Formula	Symmetry	System	experiment	Method	Remark	Result
cubic TiAl<sub>3</sub>N<sub>4</sub>	P-43m	pressure: 4 GPa	-	GGA-PBEsol	-	cell volume per atom 10.7 Å^3/atom
monoclinic Al<sub>4</sub>N<sub>2</sub>PAs	Pm	-	-	revTPSS	doubtful: it includes the strain energy of another functional's geometry	formation energy from the elements -0.59 eV per atom
tetragonal Pt<sub>2</sub>ZnAg	P4/mmm	-3% (001) biaxial strain, out-of-plane dimension fixed	-	GGA-PBEsol	doubtful	average Fermi velocity 5.243 10⁵ m/s
Hf6CN5	C2/m	+1.6% uniaxial strain along [100]	-	PET-OMAD-S (machine-learned potential)	-	strain-induced change in total energy 4.271 meV/atom; uniaxial stress (+ tensile, − compressive) 7.214 GPa
trigonal Hf<sub>4</sub>In<sub>2</sub>CN	P-3m1	-	-	r²SCAN	-	mean density of states in a window of roughly ±0.2 eV centred on E<sub>F</sub> 0.340 states/eV per atom
Pb2SnTiS6	Pm	-	-	DFT-LDA	doubtful: it includes the strain energy of another functional's geometry	energy relative to the Pmm2 phase -4.86 meV/atom
rhombohedral GaAlO<sub>3</sub>	R3c	under uniaxial strain of +2.4% in the [0001] direction	GaAlO3 (alloy, R-3c): band gap = 6.45 eV (film, XPS energy-loss onset)	PBE0@PBE	-	calculated minimum vertical band gap 6.298 eV
tetragonal Sr<sub>2</sub>ZrTiO<sub>6</sub>	P4/mmm	pressure: 5 GPa	-	PET-OMat-S (machine-learned potential)	-	wavenumber of the lowest-lying optical phonon at the Brillouin zone centre (negative if imaginary) -238.3 1/cm
rhombohedral Mg<sub>2</sub>GeSiO<sub>6</sub>	R3	-	-	GGA-PBEsol	-	electron band mass 0.38 m₀
orthorhombic TaNb<sub>5</sub>N<sub>6</sub>	Pmm2	(100)-plane biaxial strain: -1%	-	GGA-PBEsol	-	strain-induced change in total energy 5.258 meV/atom; average in-plane stress (tensile positive) -7.571 GPa
HfZr2TiO8	C222	-3% uniaxial strain along [100]	-	revTPSS	-	electron band mass 0.87 m₀
hexagonal germanium monotelluride (GeTe)	P6<sub>3</sub>/mmc	in the SnTe lattice	GeTe (R3m): hole mass = 0.3 m_e (2e+20 carriers per cm³, density-of-states)	GGA-PBEsol	doubtful	hole effective mass (harmonic mean over directions) 0.152 m₀
Al2PBr	R-3m	at 1 GPa	-	GGA-PBE	-	mean density of states in a window of roughly ±0.2 eV centred on E<sub>F</sub> 0.431 states/eV per atom
monoclinic BST 50/50 (BaSrTi<sub>2</sub>O<sub>6</sub>)	Pm	-	-	GGA-PBEsol	-	shortest Sr nearest-neighbour distance 2.653 angstrom; largest Sr–ligand distance in the first coordination shell 2.861 angstrom
tetragonal TlLiI<sub>2</sub>	P4/mmm	-	-	RPBE	without LO-TO splitting	top zone-centre optical mode 123 1/cm
tetragonal Na<sub>6</sub>AsPSe<sub>8</sub>	P-4	+1.5% (001) biaxial strain, out-of-plane dimension fixed	-	mBJ	-	calculated energy gap 1.55 eV